crystal, symmetry, system, method, remark, result, experiment
Pd₃PtGe₄, "Pm, no. 6", -, PET-MAD-S 1.6 (machine-learned potential), -, polycrystalline shear modulus in the Voigt-Reuss-Hill approximation 50.68 GPa; VRH Young's modulus 133.7 GPa; Poisson's ratio ν_H in the Hill approximation 0.319; isotropic aggregate V_P 4.308 km s⁻¹; isotropic aggregate V_S 2.221 km s⁻¹; Debye temperature from elastic constants 292.3 K, -
Pb₂Cu₂YBa, "P3̄m1, no. 164", -, SCAN, doubtful: it includes the strain energy of another functional's geometry, heat of formation -0.57 eV atom⁻¹, -
SnVHfS₆, "P3m1, no. 156", ferromagnetic, rev-vdW-DF2, -, heat of formation -1.02 eV atom⁻¹, -
MgSr₂Te₃, "P3̄m1, no. 164", -, PBEsol, without LO-TO splitting, top zone-centre optical mode 219 1/cm, -
SnLa₃C₂, "I4/mmm, no. 139", -, MACE-MPA-0 (machine-learned potential), -, elastic stiffness constant C44 19.13 GPa; Poisson's ratio ν_H in the Hill approximation 0.324; isotropic aggregate V_P 3.807 km s⁻¹; isotropic aggregate V_S 1.944 km s⁻¹; Debye temperature from elastic constants 226.6 K, -
C3S8, P-1, at 3 GPa, HISS, -, calculated VBM–CBM gap 2.17 eV, -
NbLu₃O₇, "Pnma, no. 62", -, MACE-MPA-0+D3(BJ) (machine-learned potential), -, polycrystalline shear modulus in the Voigt-Reuss-Hill approximation 75.11 GPa; VRH Young's modulus 192.7 GPa; Poisson's ratio ν_H in the Hill approximation 0.283; isotropic aggregate V_P 5.340 km s⁻¹; isotropic aggregate V_S 2.940 km s⁻¹; Debye temperature from elastic constants 418.4 K, -
Ti₂ZrHfSe₈, -, sheet, TASK, -, ionization potential 5.69 eV, -
Sb₂S₃, -, "sheet, uniaxial strain of +1.6% parallel to the shortest primitive vector", TPSS, -, ionization potential 5.57 eV, -
Na₃Ba₃As₂Bi, "P6̄2m, no. 189", at a pressure of 3 GPa, LDA, -, hole effective mass m_h* harmonically averaged over directions 0.208 m_0, -
Ga₂Te₅, "C2/m, no. 12", -, MACE-MPA-0 (machine-learned potential), doubtful: it relaxed to a cell whose proportions differ from the given one's by over 8%; without LO-TO splitting, top zone-centre optical mode 126 1/cm, -
TiO₂, "Fd3̄m, no. 227", -, BEEF-vdW, -, cell volume per atom 24.9 Å³/atom, TiO2 (P42/mnm): volume 10.41 Å³/atom (diffraction)